Q: What does r2SCAN+U give for LiNi4O8 (space group C2/m, monoclinic) (remark: the magnetic order is undecided)?
A: The magnetization M is 0.08 μB/atom.

Task: estimate the r²SCAN result for Si39BC39Sb (space group P1).
Answer: magnetization M 0.00 μB/atom

Task: estimate the r2SCAN+U result for CuGa3V4O16 (space group P2/m, monoclinic).
Answer: magnetization M 0.00 μB/atom

Q: What does r²SCAN give for HfAl2Si (space group I4/mmm)?
A: The magnetization M is 0.00 μB/atom.

Q: What does r²SCAN give for Ca2Al2Ge2Te (space group P63mc, hexagonal)?
A: The magnetization M is 0.00 μB/atom.

Task: estimate the r²SCAN result for Ba2ErNbO6 (space group I4/m) (remark: 4f moments left out).
Answer: magnetization M 0.00 μB/atom

Task: estimate the r2SCAN+rVV10 result for Y4GaS3 (space group I4/mmm).
Answer: magnetization M 0.00 μB/atom

Task: estimate the r²SCAN result for Ti3Mo2N6 (space group R-3m, rhombohedral).
Answer: magnetization M 0.00 μB/atom

Task: estimate the r2SCAN+rVV10 result for ZnGa2GeAs4 (space group I-42m, tetragonal).
Answer: magnetization M 0.00 μB/atom

Task: estimate the r2SCAN+rVV10 result for CuPt-ordered In2SbAs (space group R3m, rhombohedral).
Answer: magnetization M 0.00 μB/atom

Task: estimate the GGA-PBEsol result for Li2CoRuSb2 (space group P-4m2, tetragonal).
Answer: magnetization M 0.00 μB/atom

Task: estimate the GGA-PBEsol result for Cu2HgSnTe4 (space group Pnma, orthorhombic).
Answer: magnetization M 0.00 μB/atom

Task: estimate the r²SCAN result for HfGe8Si7 (space group F-43m, cubic).
Answer: magnetization M 0.00 μB/atom

Q: What does r2SCAN+U give for BaLa2O4 (space group R-3m, rhombohedral)?
A: The magnetization M is 0.00 μB/atom.

Task: estimate the r2SCAN+rVV10 result for LiNbO2F2 (space group P21/c).
Answer: magnetization M 0.00 μB/atom

Task: estimate the r²SCAN result for Sr2ZrSnSi2O10 (space group P-1, triclinic).
Answer: magnetization M 0.00 μB/atom

Task: estimate the r2SCAN+rVV10 result for CdZn3I6 (space group P21/m).
Answer: magnetization M 0.00 μB/atom

Task: estimate the r²SCAN result for Ni3IrAs3Se5 (space group P1, triclinic).
Answer: magnetization M 0.00 μB/atom

Q: What does r²SCAN give for RbTh2(AsO4)3 (space group C2/c, monoclinic)?
A: The magnetization M is 0.00 μB/atom.

Task: estimate the HSE06+D3 result for Sr2(CO3)(OH)2 (space group Cmcm, orthorhombic).
Answer: magnetization M 0.00 μB/atom

Q: What does r²SCAN give for Ca3Lu2Ge5 (space group Cmcm, orthorhombic)?
A: The magnetization M is 0.00 μB/atom.

Q: What does GGA-PBEsol give for IrGaGe (space group R-3m, rhombohedral)?
A: The magnetization M is 0.00 μB/atom.

Q: What does r²SCAN give for SiS4 (space group P-4c2, tetragonal)?
A: The magnetization M is 0.00 μB/atom.

Task: estimate the r²SCAN result for KHf7TaC2N8 (space group Pm, monoclinic).
Answer: magnetization M 0.00 μB/atom

Q: What does r2SCAN+rVV10 give for PtSeO3 (space group C2/m, monoclinic)?
A: The magnetization M is 0.00 μB/atom.

Task: estimate the r²SCAN result for RbHf4Ta2N9 (space group Cmcm).
Answer: magnetization M 0.00 μB/atom

Task: estimate the r²SCAN result for NiPd2Pt2 (space group I4/mmm).
Answer: magnetization M 0.46 μB/atom

Q: What does r2SCAN+rVV10 give for Sr24As28Te27 (space group Pm, monoclinic)?
A: The magnetization M is 0.00 μB/atom.

Task: estimate the r2SCAN+U result for Sr2ScV2O9 (space group P21/m) (remark: the magnetic order is undecided).
Answer: magnetization M 0.07 μB/atom

Q: What does r²SCAN give for trirutile-type manganese(II) antimonate?
A: The magnetization M is 0.00 μB/atom.
Experiment gives MnSb2O6 (trigonal chiral layered, P321) a saturation moment per atom of 0.5444 μB (powder, in a saturating field, 2.4 K, pulsed-field magnetisation).

Q: What does r²SCAN give for Sc3Mo2Si3 (space group P63/mcm)?
A: The magnetization M is 0.00 μB/atom.

Task: estimate the r2SCAN+rVV10 result for SrMgSbCl (space group R-3m, rhombohedral).
Answer: magnetization M 0.00 μB/atom